First-principles data

According to GW (G0W0@PBEsol), GeSi₅C₆ [No. 156] has a calculated min. direct gap of 4.008 eV.
At the GGA-PBE level, BiAs [R3m] (on the lattice of BiSb) (remark: doubtful: the gap is so narrow that the bands may be crossed or inverted) shows a calculated min. direct gap of 0.215 eV.
According to GW (G0W0@PBE), TiZr₃O₆Se₂ [No. 6] (pressure: 12 GPa) has a calculated min. direct gap of 2.594 eV.
According to PW91, Li4SrSe2Br2 [P4/mmm] has a calculated min. direct gap of 2.714 eV.
At the GW (G0W0@PBE) level, wurtzite gallium nitride [No. 186] ((0001)-plane biaxial strain: +1.5%) shows a calculated min. direct gap of 2.583 eV. In the lab, unstrained GaN (hexagonal, P63mc) shows a band gap of 3.5 eV (0 K).
According to WC, ordered Mg₀.₂₅Zn₀.₇₅O [No. 25] (pressure: 20 GPa) has a calculated min. direct gap of 1.390 eV. In experiments on Mg0.25Zn0.75O (alloy, wurtzite, P63mc), the band gap is 3.8 eV (film, 300 K, optical absorption).
At the r²SCAN level, InGaAl2N4 [P-42m] (+4.5% biaxial strain in the (100) plane) shows a calculated min. direct gap of 2.146 eV.
At the HSE06+D3(BJ) level, a nanosheet of ordered In₀.₅Ga₀.₅Se (-1.6% in-plane uniaxial strain perpendicular to the shortest lattice vector) shows a calculated min. direct gap of 2.432 eV.
At the HSE06@PBE level, AlGa₂P₃ [No. 36] ((100)-plane biaxial strain: +2.4%) shows a calculated min. direct gap of 2.348 eV.
According to LDA, ZrSiC2 [R3m] (+1.2% biaxial strain in the (0001) plane) has a calculated min. direct gap of 1.001 eV.
According to r²SCAN, InAl7N8 [P4/mmm] has a calculated min. direct gap of 4.383 eV.
At the HSE06@PBE level, SrGeCl4 [P4/nmm] shows a calculated min. direct gap of 4.220 eV.
At the PBE+D3(BJ) level, wurtzite magnesium telluride [No. 186] shows a calculated min. direct gap of 2.372 eV. When MgTe (P63mc) is measured, the band gap is 3.49 eV (β, wurtzite, direct).
According to LDA, a nanosheet of BiSb₃Se₃Te₃ has a calculated min. direct gap of 0.896 eV.
According to r²SCAN, a nanosheet of indium monotelluride (InTe) (lattice fixed to that of InSe) has a calculated min. direct gap of 2.357 eV.
At the AM05 level, ordered Ge₂.₅Si₀.₅N₄ [No. 6] (uniaxial strain ∥ [010]: +1%) shows a calculated min. direct gap of 2.554 eV.
At the HSE06@PBE level, ordered Ga₀.₇₅Al₀.₂₅N [No. 156] ((0001)-plane biaxial strain: +1%) shows a calculated min. direct gap of 3.563 eV. Measurements on Ga0.75Al0.25N (alloy, P63mc) find a band gap of 3.95 eV (film, 106 nm, 300 K, spectroscopic ellipsometry).
At the PBE0@PBE level, NaLiC2 [C2/c] (-1.5% biaxial strain in the (001) plane) shows a calculated min. direct gap of 5.577 eV.
At the HSE06@PBE level, Al₂CdSe₂Te₂ [No. 5] ((001)-plane biaxial strain: +1.5%) shows a calculated min. direct gap of 2.288 eV.
At the GGA-PBE level, niobium pentoxide (Nb₂O₅) [No. 139] (pressure: 2 GPa) shows a calculated min. direct gap of 0.944 eV. Measurements on Nb2O5 (orthorhombic T-phase, Pbam) at ambient pressure find a band gap of 3.42 eV (powder, UV-vis spectroscopy).
According to PBE0@PBE, silica (SiO₂) [No. 1] (-3.6% biaxial (001) strain at constant perpendicular cell length) has a calculated min. direct gap of 8.398 eV. Experimentally, unstrained SiO2 (P42/mnm) has an optical gap of 8.75 eV (single crystal, 290 K, optical absorption threshold).
At the r²SCAN level, ordered Mg₀.₅Hg₀.₅S [No. 160] ((0001)-plane biaxial strain: -3.6%) shows a calculated min. direct gap of 1.201 eV.
At the rev-vdW-DF2 level, ScHO₂ [No. 36] shows a calculated min. direct gap of 4.397 eV.
At the HSE06@PBE level, SnHfPb₂O₆ [No. 25] shows a calculated min. direct gap of 3.937 eV.